Formula	Symmetry	System	experiment	Method	Remark	Volume [Å³/atom]
Sc2Ge2Se5	P-3m1	-	-	LDA	-	22.0
NbHf4N5	R-3m	-	-	r2SCAN	-	11.4
novgorodovaite (CaCH2O3Cl)	-	-	volume 11.88 Å³/atom (diffraction)	SevenNet-0 (machine-learned potential)	-	12.3
PbCsClBr2	P4/mmm	ε_[100] = -3%, uniaxial	-	PBE	-	40.6
Na2Ge2Se5	Cmcm	ε_[010] = -0.8%, uniaxial	unstrained Na2Ge2Se5 (Cmcm): volume 27.66 Å³/atom (diffraction)	PBEsol	-	27.1
GaCu3	Pm-3m	-	-	r2SCAN	-	12.1
gamma-gallium selenide	-	-	GaSe (P63/mmc): volume 24.13 Å³/atom (diffraction)	r²SCAN+D3(BJ)	-	24.5
diamond cubic tin	-	-	volume 34.19 Å³/atom (diffraction)	PBE+D3(BJ)	-	35.5
InBGe	P63/mmc	-	-	r²SCAN+SOC	-	18.7
AlScCu2O4	C2/m	-	-	r2SCAN	-	11.4
VMnSr2O6	Fm-3m	-	-	PBEsol	doubtful	10.9
AlB6N4As3	Cm	-	-	GFN1-xTB (tight binding)	-	9.5